1. CdLiRb2F6 (#225): r²SCAN volume 14.8 Å³/atom
2. RbO3 (#14): PET-MAD-S 1.6 (machine-learned potential) volume 17.4 Å³/atom
3. AlIn3P2As2 (#42): r2SCANh volume 25.3 Å³/atom
4. Mo5Al2 (#166): PBEsol volume 15.2 Å³/atom
5. ZnTaTiC (#160): SevenNet-0 (machine-learned potential) volume 14.2 Å³/atom
6. Sc8P4Se3S (#42): PET-OMAD-S (machine-learned potential) volume 18.6 Å³/atom
7. Sn2CaSr3O8 (#38): r²SCAN volume 14.6 Å³/atom
8. Ni2ZrSi (#194): r2SCAN+rVV10 volume 13.6 Å³/atom
9. ScGa4InN6 (#25): r²SCAN volume 12.6 Å³/atom
10. Hf2PdAu3 (P4mm): PBEsol volume 17.6 Å³/atom
11. Ir5Nb (#10): HSE06 volume 14.4 Å³/atom
12. HfCs2Br2Cl3I (#42): vdW-DF-cx volume 34.9 Å³/atom
13. ThCs2I6 (#225): r²SCAN volume 50.1 Å³/atom
14. ZnMgSeTe (#160): PBEsol volume 27.3 Å³/atom
15. Li3SbNi2O6 (#12): HSE06 volume 9.3 Å³/atom; vs measured: volume = 9.40 Å³/atom (298 K, diffraction)
16. Cr2NbSe5S (#8): r2SCAN+rVV10 volume 20.8 Å³/atom
17. Bi3Sb3S2Te7 (#1): r2SCAN+D3(BJ) volume 32.3 Å³/atom
18. ZrAuCuNi3 (R3m): PBEsol volume 13.0 Å³/atom
19. V12Cr2FeRu (I4/mmm): PET-OMat-S (machine-learned potential) volume 12.9 Å³/atom
20. Ba4P2O (Cmce): PBEsol volume 30.6 Å³/atom
21. Au2AgRbSe2 (#12): vdW-DF (remark: doubtful: it relaxed to a cell whose proportions differ from the given one's by over 8%) volume 31.1 Å³/atom
22. AlRu3Ta4 (#123): r2SCAN+D3(BJ)-ATM volume 16.0 Å³/atom
23. MgCs4As2 (#166): r2SCANh volume 49.0 Å³/atom
24. Cd2MgS2Te (#156): PBEsol volume 27.0 Å³/atom